Br6Cs2Ge (Fm-3m) was studied in PBEsol, where its volume equals 33.6 A^3/atom.
Within PET-OMat-S+D3(BJ) (machine-learned potential), ordered In0.25Ga0.5Al0.25P (P3m1) is found to have a volume of 21.5 A^3/atom.
Within PBEsol, AsAuC2Ti4 (P-6m2) is found to have a volume of 13.2 A^3/atom.
Within PET-OMat-S (machine-learned potential), Hf3AuGa3 (C2/m) is found to have a volume of 18.6 A^3/atom.
Within SOGGA, ordered Mg0.75Zn0.25InAsSe (R3m) is found to have a volume of 26.7 A^3/atom.
SiTa (P2_13) was studied in PBEsol, where its volume equals 15.6 A^3/atom.
Experimentally, RbNbO3 (P-1) has a volume of 17.27 Å³/atom (diffraction). Within HSE06, rubidium niobate (RbNbO3) (R3m) is found to have a volume of 13.7 A^3/atom.
ordered Ta0.75Nb0.25W (I4mm) was studied in MS0, where its volume equals 16.5 A^3/atom.
Within PBEsol, BaIr (P6_3/mmc) is found to have a volume of 36.0 A^3/atom.
Within PET-OMat-S (machine-learned potential), Ni3SbSn2 (Cmcm) is found to have a volume of 17.4 A^3/atom.
MnPdTe4 (C2/m) was studied in PBEsol, where its volume equals 24.0 A^3/atom.
AgBaCu2In (I4mm) was studied in PBEsol, where its volume equals 22.3 A^3/atom.
Within PET-OMat-S (machine-learned potential), dimolybdenum carbide (Mo2C) (I4/mcm) is found to have a volume of 11.8 A^3/atom.
Cd5HgS3Se3 (Cm) was studied in Stillinger-Weber (force field), where its volume equals 26.3 A^3/atom.
ZrP2O6F2 (P-3m1) was studied in rVV10, where its volume equals 13.9 A^3/atom.
Within r²SCAN, K4ThSe4 (P-1) is found to have a volume of 37.3 A^3/atom.